Compound  Symmetry  System  Method  Remark  Result  observed
PbCdS₂  No. 160  -  vdW-DF-C09  -  calculated E_g 1.0 eV  -
Ga₃Al₂InN₆  No. 1  -  r2SCAN  -  mean electronic dielectric constant ε_∞ 5.222; long-wavelength refractive index n_∞ averaged over polarisation directions 2.285  -
MnV₂  No. 139  -1.5% biaxial strain in the (110) plane  PBEsol  -  mean atomic volume 12 A^3/atom  -
WYO₄  No. 65  -  LDA  -  calculated E_g 0.0 eV  -
YLiK₂I₆  No. 225  -  N12  -  mean atomic volume 41 A^3/atom  -
Cu₄P  No. 87  -  PBEsol+D3(BJ)  -  calculated E_g 0.0 eV  -
ZnCd₄MgTe₆  No. 156  -  PBEsol  -  lowest optical-branch frequency at the BZ center (negative for an imaginary mode) 18.61 cm-1  -
ordered In₀.₅Ga₀.₂₅Al₀.₂₅N  No. 6  -  evGW0@r2SCAN  -  calculated smallest valence-to-conduction band gap at the same k-point 1.455 eV  -
NbVIr2O8  Immm  -  PBEsol  -  lowest optical-branch frequency at the BZ center (negative for an imaginary mode) -65.68 cm-1  -
ZnNaAsO₄  No. 82  -  LDA  doubtful: it includes the strain energy of another functional's geometry  formation energy per atom -1.7 eV atom⁻¹  -
black orthorhombic PbCsI₃  -  -2.4% uniaxial strain along [100], other dimensions held  HSE06  -  calculated E_g 3.2 eV  -
NbZrP₂  No. 160  -  optPBE-vdW  -  DOS near E_F (about ±0.2 eV) 0.625 states/eV per atom; average electron speed at the Fermi level 3.763 10⁵ m/s  -
SnCa₂Te₃  No. 71  +2% uniaxial strain along [010], other dimensions held  r2SCAN  without LO-TO splitting  highest-frequency Γ mode without LO–TO splitting 178 cm-1  -
GaS  No. 166  -1.5% uniaxial strain along [0001]  r2SCAN+D3(BJ)  -  mean atomic volume 21 A^3/atom  unstrained GaS (P63/mmc): volume 21.57 Å³/atom (diffraction)
AlCu₂Hf  No. 194  on the lattice of TiCu2Al  HISS  -  DOS near E_F (about ±0.2 eV) 0.189 states/eV per atom  -
CdZn3S3Te  Cm  +3% uniaxial strain along [100], other dimensions held  WC  doubtful: the gap is so narrow that the bands may be crossed or inverted  calculated E_g 0.1 eV  -
CdMnSr₂O₂Se₂  No. 8  on the lattice of Sr2MnZnO2Se2  PBEsol+DMFT  -  calculated E_g 2.0 eV  -
ordered BeCd₂Se₀.₅Te₂.₅  No. 156  -  PBEsol  -  formation energy per atom -0.3 eV atom⁻¹  -
cubic BiLi₃  -  -  r2SCAN  -  formation energy per atom -0.6 eV atom⁻¹  formation enthalpy -55.5 kcal/mol (298 K)
Al₃AsSb₂  No. 44  at 1.5 GPa  r2SCAN  -  length of lattice vector a 4.221 Å; b-axis lattice constant 12.66 Å; cell length c 5.960 Å; crystal density 4.164 g/cm^3; average nearest-neighbor distance 2.519 Å; smallest first-neighbour distance of arsenic 2.450 Å  -
Al₃PtWTi  No. 38  -3% uniaxial strain along [010]  r2SCAN  -  mean atomic volume 15 A^3/atom  -
SnAuSb₂  No. 65  at 1 GPa  rev-vdW-DF2  -  DOS near E_F (about ±0.2 eV) 0.488 states/eV per atom; average electron speed at the Fermi level 9.096 10⁵ m/s  -
LuBO₃  No. 59  -  r2SCAN  -  calculated E_g 4.4 eV  -
NaK₂H₂F  No. 8  -  HSE06  -  calculated E_g 4.4 eV  -
La2Pd2GeAs  P-6m2  -  rev-vdW-DF2  -  DOS near E_F (about ±0.2 eV) 0.587 states/eV per atom  -
VGdO₄  No. 13  on the lattice of GdTaO4  r2SCANh  -  net magnetization 1.2 μ_B/atom  -
ordered Cs₀.₅Rb₀.₅BiS₂  No. 5  -  PBEsol  -  mean atomic volume 35 A^3/atom  -
Al₃Se₂S₂  No. 12  -  r2SCAN+D3(BJ)  -  mean atomic volume 19 A^3/atom  -
CaGeP2O8  C2/m  -  r2SCAN  -  formation energy per atom -2.6 eV atom⁻¹  -
Mg₄KP₃  No. 166  -  PBEsol  -  lowest optical-branch frequency at the BZ center (negative for an imaginary mode) 94.45 cm-1; mean electronic dielectric constant ε_∞ 6.919; long-wavelength refractive index n_∞ averaged over polarisation directions 2.631  -
ordered Sr₀.₅Ca₂.₅GeO  No. 139  -  MACE-MPA-0 (machine-learned potential)  -  mean atomic volume 22 A^3/atom  -
Al₃InN₃As  No. 6  -  rMS-RPBEl  -  DOS near E_F (about ±0.2 eV) 0.067 states/eV per atom  -